When 2H-CuFeO2 (P6_3/mmc) is calculated with r²SCAN, the atomic volume is 11.3 Å³ per atom. As measured, it has a volume of 11.42 Å³/atom (diffraction). When La4Pt2Bi (Cmcm) is calculated with r2SCAN+rVV10, the ρ_0λ is 33.7 10⁻¹⁶ Ω m², the resistivity times electron mean free path along the axis where the product is smallest is 27.3 10⁻¹⁶ Ω m², the ρ × λ (worst-case axis) is 44.2 10⁻¹⁶ Ω m² and the signed spin polarisation of the current (majority +, minority −) is 0.00 %. When Ag2Ba4O7 (P2_1/c) is calculated with r2SCAN+U, the r2SCAN+U phonon thermal conductivity in the a direction at 300 K from Boltzmann transport theory is 1.98 W/(m·K), the lattice thermal conductivity along the b axis at 300 K (BTE, r2SCAN+U) is 1.51 W/(m·K), the c-axis lattice thermal conductivity at 300 K from the Boltzmann transport equation with r2SCAN+U is 1.55 W/(m·K), the largest eigenvalue of κ_lat (r2SCAN+U, phonon BTE, T = 300 K) is 2.05 W/(m·K), the MFP above which phonons contribute half of κ_L at 300 K from the Boltzmann transport equation with r²SCAN+U is 22.5 nm and the r2SCAN+U BTE mean phonon thermal conductivity at 300 K neglecting phonon-isotope scattering is 1.71 W/(m·K). We ran r2SCAN+rVV10 on cherepanovite (AsRh) and found that its E_form is -0.54 eV/atom. When Ga2SSi (I-42d) is calculated with r2SCAN with the gap of HSE06, with independent particles, the largest principal refractive index at 1550 nm is 3.22. When ordered HgTe0.2S0.8 (11-21) (P3m1) is calculated with r2SCAN+rVV10, the E_surf is 0.27 J/m². We ran HSE on CdEr4S7 (Cm) (remark: 4f levels left out) and found that its calculated direct band gap is 2.35 eV. We ran r²SCAN on ScMgMo (P4/nmm) and found that its net magnetic moment μ is 0.00 Bohr magnetons per atom. We ran r²SCAN on Ge5ScV5 (C2/m) and found that its elastic shear modulus is 97 GPa and its Young's modulus is 230 GPa. We ran r²SCAN on Ge3As2O9 (P63/m) and found that its calculated energy gap is 4.10 eV. We ran Meep, on r2SCAN on beta-Tb and found that its photomask dense-line image contrast is 94.9 % and its mask-induced best-focus difference between two pitches is 11.9 nm. When Al2GeNi5 (I4/mmm) is calculated with r²SCAN, the net magnetic moment μ is 0.00 Bohr magnetons per atom.